Simulation summary

Within r²SCAN+rVV10, HfNBr (space group R-3m) (using the HfNCl cell parameters) is found to have a calculated bandgap of 1.97 eV.
Within PBEsol, Ba3Al2Si2 (space group Immm) (+3% biaxial strain in (010), no Poisson relaxation) is found to have a calculated bandgap of 0.00 eV.
Within HSE06@PBE, ZnSiO3 (space group C2/m) is found to have a calculated bandgap of 4.53 eV.
SrSnO3 (space group P4/mbm) was studied in HSE06@PBE, where its calculated bandgap equals 2.82 eV. In experiments on SrSnO3 (orthorhombic perovskite, Pnma), the band gap is 4.27 eV (indirect).
TiSiC2 (space group P3m1) was studied in GW (G0W0 from PBE), where its calculated bandgap equals 1.28 eV.
HfVTi2O8 (space group Cmmm) was studied in vdW-DF-C09, where its calculated bandgap equals 0.00 eV.
Within HSE06, wurtzite InAs (space group P63mc) is found to have a calculated bandgap of 0.23 eV. Experiment gives InAs (wurtzite, P63mc) a band gap of 0.44 eV (nanostructure, 300 K, polarized photocurrent spectroscopy).
Cs2AgInCl6 double perovskite (space group Fm-3m) (at 1 GPa) was studied in PBE0@PBE, where its calculated bandgap equals 3.09 eV.
Cs6ZnSnTe6 (space group Cm) was studied in PBE0@PBE, where its calculated bandgap equals 2.65 eV.
TaVSe5 (space group I4mm) was studied in HSE06, where its calculated bandgap equals 0.00 eV.
Within r²SCAN+rVV10, SrCaMn2O5 (space group Pmmm) is found to have a calculated bandgap of 0.00 eV.
LaGaSc2O6 (space group R3) (-3.6% biaxial strain in the (10-10) plane) was studied in optB86b-vdW, where its calculated bandgap equals 4.15 eV.
Within HSE03, BiSb (space group R3m) (remark: doubtful: the gap is so narrow that the bands may be crossed or inverted) is found to have a calculated bandgap of 0.10 eV.
A two-dimensional crystal of ZrSn3S8 (biaxial in-plane strain ε = -2.4%) was studied in HSE06, where its calculated bandgap equals 1.61 eV.
Li2PbPBi (space group P4mm) was studied in MS2, where its calculated bandgap equals 0.00 eV.
ZrC12 (space group Fm-3m) (using the ZrB12 cell parameters) was studied in PBEsol, where its calculated bandgap equals 0.00 eV.
Within HSE06@PBE, HfSnS4 (space group P-3m1) ([11-20] axis strained uniaxially by +0.8%) is found to have a calculated bandgap of 1.92 eV.
Within r²SCAN, V6SiAs (space group Pm-3) is found to have a calculated bandgap of 0.00 eV.
LiYCu4 (space group F-43m) ([110] axis strained uniaxially by -2.25%) was studied in PBE, where its calculated bandgap equals 0.00 eV.
Within GW (G0W0 from PBE), Sc2AlN3 (space group P-3m1) (-1.6% uniaxial strain along [0001]) (remark: doubtful: the result may have an error that comes from the set-up or the analysis) is found to have a calculated bandgap of 1.34 eV.
GeSi7C8 (space group P3m1) ([0001] axis strained uniaxially by +0.75%) was studied in PBE+D3(BJ), where its calculated bandgap equals 1.92 eV.
Within PBE, VWN2 (space group P3m1) is found to have a calculated bandgap of 0.00 eV.
HfSiO4 (space group P-3m1) was studied in PBE, where its calculated bandgap equals 3.86 eV. Experimentally, HfSiO4 (amorphous) has a band gap of 6.0 eV.
NaLaZr2O6 (space group P4/mmm) was studied in HSE06+D3(BJ)-ATM, where its calculated bandgap equals 4.61 eV.